With HSE06, we obtain for the (11-20) surface of CaCdAsBr (space group P-6m2) (9.6 Å film) a theoretical min. direct gap of 2.184 eV.

Calculations on CoB (001) (space group Pnma, #62) (film thickness 7.8 Å) with PET-OMat-S (machine-learned potential) yield a specific surface energy of 2.86 J m-2.

Calculations on CuIrGe₂ (010) (space group Pnnm, #58) (film thickness 13.1 Å) with PBEsol yield a specific surface energy of 1.33 J m-2.

With PBE+D3(BJ), we obtain for ordered BiSbSe₁.₅Te₀.₅S (space group Pm, #6) (remark: doubtful: the gap is so narrow that the bands may be inverted) an effective mass of electrons of 0.22 m₀.

With r²SCAN+rVV10, we obtain for a neutral O-site vacancy (V_{O}) (next to 2 Ir and 1 W) in WIrO₅ (space group Amm2, #38) (28 atoms/cell) a density of states within about 0.4 eV of the Fermi energy of 0.298 states/eV per atom.

With HSE06, we obtain for a neutral Ta-site vacancy (V_{Ta}) in Ta₂O₅ (space group Cmmm, #65) (biaxial ε∥ = +1.5% on (001), 42 atoms/cell) a theoretical widest gap in the density of states around EF of 1.464 eV, a theoretical HOMO-LUMO energy gap ΔEHL of 0.704 eV, a total magnetic moment per cell of 3 μ_B and a maximum local spin moment of 1.280 μ_B. In the lab, undoped Ta2O5 (phase not stated) shows a band gap of 4.2 eV (300 K).

With PBE, we obtain for ZnTe (110) (space group F4̄3m, #216) (film thickness 8.5 Å) an ionisation energy of 5.06 eV. Experiment gives it an ionisation energy of 5.75 eV ((110) face).

With PBEsol, we obtain for Sn₂LiAs₂ (112̄0) (space group R3̄m, #166) (film thickness 4.0 Å) a mean nearest-neighbour (NN) spacing of 2.644 angstrom, a slab thickness between the outermost nuclei of 2.514 angstrom and a shortest interatomic distance of 2.641 angstrom.

Calculations on MnFe2Pt3Ni6 (space group Pmm2) with RPBE yield a density of states within about 0.4 eV of the Fermi energy of 0.809 states/eV per atom, a near-EF spin polarization of -35.26 % and a maximum local spin moment of 3.486 μ_B.

Calculations on AlScO₃ (001) (space group C2/m, #12) (film thickness 19.2 Å) with SevenNet-0 (machine-learned potential) yield a specific surface energy of 0.89 J m-2.

With HSE06, we obtain for a neutral Sc-site vacancy (V_{Sc}) in ordered Sc₀.₅Al₀.₅N (space group P4/mmm, #123) (32 atoms/cell) a theoretical widest gap in the density of states around EF of 2.116 eV and a theoretical HOMO-LUMO energy gap ΔEHL of 0.000 eV.

Calculations on Ta (110) (space group Im3̄m, #229) (film thickness 4.6 Å) with WC yield a vacuum work function of 4.69 eV. In the lab, it shows a work function of 4.8 eV (single crystal, (110) face, linear temperature fit extrapolated to 0 K, thermionic emission).

With PET-OMAD-S (machine-learned potential), we obtain for Pt₂Ge (space group I4/mmm, #139) a B0 of 188 GPa.

Calculations on a neutral N-site vacancy (V_{N}) (site 2 of 3) in Ti₆Hf₂CN₇ (space group I4/mmm, #139) (32 atoms per supercell, pure elements as reference) with PBEsol yield a formation energy E_f of 2.89 eV.

With PBEsol, we obtain for the (110) surface of L10 NiCu (space group P4/mmm) (14.0 Å film) a mean nearest-neighbour (NN) spacing of 2.447 angstrom, a slab thickness between the outermost nuclei of 12.24 angstrom and a shortest interatomic distance of 2.408 angstrom.

With LDA, we obtain for hexagonal NiTe (112̄0) (film thickness 7.9 Å) a density of states within about 0.2 eV of the Fermi energy of 0.668 states/eV per atom.